According to HSE06, La2Al2SeS3 [Pm, monoclinic] has a calculated band-gap energy of 1.70 eV.

According to HSE06, Cu7P [Fm-3m, cubic] has a calculated band-gap energy of 0.00 eV.

At the MN15 level, Te2Se [R3m, rhombohedral] shows a calculated band-gap energy of 1.79 eV.

At the HISS level, CdPb2I6 [C2/m, monoclinic] shows a calculated band-gap energy of 3.06 eV.

According to HSE06, Ti3VC2As2 [P3m1] (on the lattice of Ti3VC2Sb2) has a calculated band-gap energy of 0.00 eV.

At the HISS level, NbRh5 [Cmmm] (+2.4% biaxial strain in the (001) plane, other dimensions held) shows a calculated band-gap energy of 0.00 eV.

At the HSE06 level, Ag2InGaO4 [Pmma, orthorhombic] shows a calculated band-gap energy of 1.69 eV.

At the r2SCAN level, AlGaO2 [Cc, monoclinic] shows a calculated band-gap energy of 3.08 eV.

At the HSE06 level, AgBC4N4 [P-43m, cubic] shows a calculated band-gap energy of 6.07 eV.

According to PBEsol+D3(BJ), Cs3RbTe2 [P-4m2, tetragonal] has a calculated band-gap energy of 1.72 eV.

At the r2SCAN+rVV10 level, GaS [R-3m] shows a calculated band-gap energy of 1.95 eV. Experiment gives GaS (3-layer polytype, R-3m) a band gap of 2.55 eV (film, room-temperature photoluminescence).

At the MS-PBEl level, L12 Ni3Ge [Pm-3m] (-1.5% biaxial strain in the (111) plane) shows a calculated band-gap energy of 0.00 eV.